First-principles data

Q: What does PET-OMAD-S (machine-learned potential) give for orthorhombic-I ZrO2 (biaxially strained by +1.6% in the (001) plane)?
A: The volume is 11 Å³ per atom.
As measured, unstrained ZrO2 (P21/c) has a volume of 11.74 Å³/atom (diffraction).

Q: What does GGA-PBEsol give for orthorhombic Ti2TaVGe2 (space group Immm)?
A: The lowest optical phonon at the zone centre (negative if imaginary) is 120.6 cm⁻¹.

Q: What does r²SCAN give for monoclinic SrGaTaSe5 (space group C2/c)?
A: The volume is 27 Å³ per atom.

Task: estimate the r2SCAN+D4 result for orthorhombic MgZnGa2Al2O8 (space group Imm2) (biaxially strained by -1.5% in the (001) plane) (remark: doubtful).
Answer: hole mass (harmonic mean over directions) 1.642 m_e

Q: What does r2SCAN+rVV10 give for orthorhombic WTaRe2Te8 (space group Imm2)?
A: The calculated band gap is 0.0 eV.

Task: estimate the N12-SX result for cubic Ba2BiTaO6 (space group Fm-3m).
Answer: calculated smallest direct gap 3.914 eV
In experiments on Ba2BiTaO6 (R-3), the band gap is 3.2 eV (film, 40 nm, optical absorption).

Q: What does mBJ give for cubic Rb2PdH6 (space group Fm-3m) (ε_biax = +1% in the (001) plane, all other strains zero)?
A: The calculated smallest direct gap is 5.051 eV.

Task: estimate the GGA-PBEsol result for orthorhombic UIrSi (space group Pnma).
Answer: net magnetic moment 0.3 μB per atom

Task: estimate the r²SCAN result for Fe4Ir2GaSn (space group P-4m2).
Answer: transverse speed of sound in a polycrystal 2.011 km/s and elastic Debye temperature 282.0 K

Q: What does GGA-PBEsol give for tetragonal Sr2Mo2NO5 (space group P4/mmm)?
A: The density of states within about 0.2 eV of the Fermi level is 0.235 states/eV per atom, the shear modulus (Hill average) is 104.3 GPa, the Young's modulus (Hill average) is 267.3 GPa, the elastic constant C11 is 398.6 GPa, the elastic constant C12 is 117.8 GPa and the elastic constant C13 is 101.5 GPa.

Task: estimate the HSE06+D3 result for orthorhombic C3H20N4S10 (space group Fmm2).
Answer: calculated smallest direct gap 2.467 eV

Q: What does r²SCAN give for trigonal Ca3Au2Zn2Sb4 (space group P-3m1) (biaxially strained by +2.4% in the (0001) plane)?
A: The volume is 27 Å³ per atom.